First-principles data

orthorhombic SnAg$_3$, (010) biaxial strain, ε = +1.5%; PET-MAD-S 1.6 (machine-learned potential); elastic strain energy: 2.334 meV/atom; average in-plane stress (σ$_{xx}$ + σ$_{yy}$)/2 (tensile > 0): 1.285 GPa
ordered SnSe$_{0.5}$Te$_{0.5}$ (space group P4/mmm, No. 123); PET-MAD-S 1.6 (machine-learned potential); V/N: 30.1 Å^3/atom
9R-BaGeO$_3$ (space group R-3m, No. 166); DFT (LDA) (remark: doubtful: it includes the strain energy of another functional's geometry); ΔH$_f$: -2.55 eV/atom
VTiNb$_2$O$_8$ (space group C2/m, No. 12); DFT-PBE; net spin moment: 0.22 μB per atom
wurtzite GaSb (space group P6$_3$mc, No. 186), (10-10) biaxial strain, ε = -2%; PET-OMAD-S (machine-learned potential); elastic strain energy: 6.936 meV/atom; average in-plane stress (σ$_{xx}$ + σ$_{yy}$)/2 (tensile > 0): -1.993 GPa
PbCsBrCl$_2$ (space group P4/mmm, No. 123), (100) biaxial strain, ε = -3%; DFT-PBEsol; reciprocal of the direction-averaged inverse hole effective mass: 0.122 mₑ; elastic strain energy: 15.25 meV/atom; average in-plane stress (σ$_{xx}$ + σ$_{yy}$)/2 (tensile > 0): -2.239 GPa
ordered In$_{0.5}$Ga$_{0.5}$Se (space group P6$_3$mc, No. 186); SevenNet-l3i5+D3(BJ) (machine-learned potential); elastic modulus C$_{44}$: 6.89 GPa
CoTiAl2 (space group P4/mmm); PET-OMat-S (machine-learned potential); polycrystalline shear modulus in the Voigt-Reuss-Hill approximation: 82.23 GPa; polycrystalline Young's modulus (Hill): 203.9 GPa; elastic modulus C$_{11}$: 213.2 GPa; elastic modulus C$_{12}$: 68.95 GPa; elastic modulus C$_{13}$: 104.9 GPa; elastic modulus C$_{33}$: 193.9 GPa
Ti2MoWCN (space group Imm2), +1% biaxial strain in the (001) plane; DFT-PBE; maximum first-shell C–neighbour separation r$_{max}$: 2.160 Å; lattice strain perpendicular to the (001) planes: -0.998 %
NaZnHCl2 (space group #47); HSE06@PBE; theoretical smallest valence-to-conduction band gap at the same k-point: 4.815 eV
NbMo$_2$TiS$_8$ (space group P3m1, No. 156); DFT (LDA); mean density of states in a window of roughly ±0.4 eV centred on E$_F$: 0.299 states/eV per atom
Ni4GeSi3 (space group Amm2), +1.5% biaxial strain in the (001) plane, other dimensions held; DFT-r2SCAN; theoretical bandgap energy: 0.00 eV
CaSrTi2O6 (space group Amm2); SevenNet-l3i5 (machine-learned potential); ΔH$_f$: -3.12 eV/atom
TlAlPt$_4$P$_3$I$_3$ (space group P3m1, No. 156), -4.5% axial strain along [0001] at fixed cross-section; DFT-PBEsol; ⟨d$_{NN}$⟩: 2.501 Å; shortest bond length from Tl to its first coordination sphere: 2.840 Å; maximum first-shell Tl–neighbour separation r$_{max}$: 2.914 Å
double perovskite WCuSr$_2$O$_6$; LAK; net spin moment: 0.10 μB per atom
M'-TaYO$_4$, starting from a monoclinic Pc cell; SevenNet-l3i5+D3(BJ) (machine-learned potential); ΔH$_f$: -3.31 eV/atom; vs measured: formation enthalpy -2067 kJ/mol, or -3.571 eV/atom (M' monoclinic, powder, 298 K, oxide melt solution calorimetry with literature oxide enthalpies)
ordered Hf$_{0.25}$Zr$_{0.75}$O$_2$ (space group C222, No. 21); DFT-PBE (remark: doubtful); reciprocal of the direction-averaged inverse hole effective mass: 2.029 mₑ
Cd$_4$SnSeTe$_4$ (space group R3m, No. 160); DFT-PBEsol; density: 7.182 g/cc; ⟨d$_{NN}$⟩: 2.960 Å; length of lattice vector a: 4.227 Å; unit-cell parameter c: 51.90 Å; mean distance between the cadmium site and the 6 closest atoms: 2.974 Å
ordered Al$_{0.75}$Ga$_{0.25}$Sb (space group P-43m, No. 215); GW (G0W0@PBE); theoretical bandgap energy: 0.92 eV
MnS (space group Cmc2$_1$, No. 36), [001] axis strained uniaxially by -1%; DFT-PBEsol; net spin moment: 0.00 μB per atom
wurtzite BN; PET-OMAD-S (machine-learned potential); incompressibility: 365 GPa; vs measured: bulk modulus 410 GPa (wurtzite)
PtSe (space group P6$_3$/mmc, No. 194); DFT-PBEsol; mean density of states in a window of roughly ±0.2 eV centred on E$_F$: 0.552 states/eV per atom; relative energy vs. the P42/m polymorph: 205.1 meV/atom
HfTiZr2O8 (space group I-42m), -0.75% uniaxial strain along [001]; DFT-PBE; average electron effective mass: 2.91 mₑ
Cd$_3$PSb (space group Pmm2, No. 25); PET-MAD-S 1.6 (machine-learned potential); lowest q = 0 optical phonon frequency ν$_{opt}$ (minus sign if imaginary): 28.34 cm^-1
4H-SiC (space group P63mc), +2% biaxial strain in the (11-20) plane; GFN1-xTB (tight binding); theoretical smallest valence-to-conduction band gap at the same k-point: 3.001 eV; vs measured: unstrained SiC (cubic, F-43m): smallest direct gap 6.0 eV (300 K)
PtMoS$_4$ (space group P-6m2, No. 187); DFT-PBEsol; mean density of states in a window of roughly ±0.2 eV centred on E$_F$: 0.536 states/eV per atom
ZrGeO$_4$ (space group Cmmm, No. 65); revPBE; theoretical bandgap energy: 1.05 eV
Ge; DFT-PBE; length of lattice vector a: 5.766 Å; density: 5.032 g/cc; ⟨d$_{NN}$⟩: 2.497 Å; vs measured: a = 5.646 Å (diamond, 300 K), density 5.327 g/cm³ (diamond, 298 K)
La5ScO9 (space group P3m1); DFT-PBEsol; density: 6.465 g/cc; ⟨d$_{NN}$⟩: 2.332 Å; length of lattice vector a: 3.844 Å; unit-cell parameter c: 17.73 Å; mean distance between the scandium site and the 4 closest atoms: 2.182 Å
ZrHfGe$_2$O$_8$ (space group I-4, No. 82), (001) biaxial strain, ε = -4.5%; DFT-PBE; reciprocal of the direction-averaged inverse hole effective mass: 1.570 mₑ; average in-plane stress (σ$_{xx}$ + σ$_{yy}$)/2 (tensile > 0): -22.43 GPa
CaCu5-type Ni$_5$La; DFT-PBEsol; mean density of states in a window of roughly ±0.2 eV centred on E$_F$: 1.011 states/eV per atom; degree of spin polarisation around E$_F$: -26.91 %; maximum local spin moment: 0.316 μB
Ge2ZrNbO6 (space group P4/mmm); DFT-PBE; mean density of states in a window of roughly ±0.2 eV centred on E$_F$: 0.362 states/eV per atom